Ba3 Mg1 O9 Sb2 [P6$_{3}$/mmc] by BLYP => clamped-ion dielectric permittivity ε(∞) 3.92
PdSn2 [I41/acd] by vdW-DF-cx => E$_{f}$ -0.40 eV atom⁻¹; vs observed: formation enthalpy = -150 kJ/mol (at 300 K, by direct drop calorimetry)
Pb1 Se2 Ta1 [P$\bar{6}$m2] by PBE0 => E$_{f}$ -0.78 eV atom⁻¹
ScAlO$_{3}$ perovskite by r2SCANh => second-order elastic constant C$_{33}$ 424 GPa, second-order elastic constant C$_{44}$ 130 GPa, second-order elastic constant C$_{66}$ 173 GPa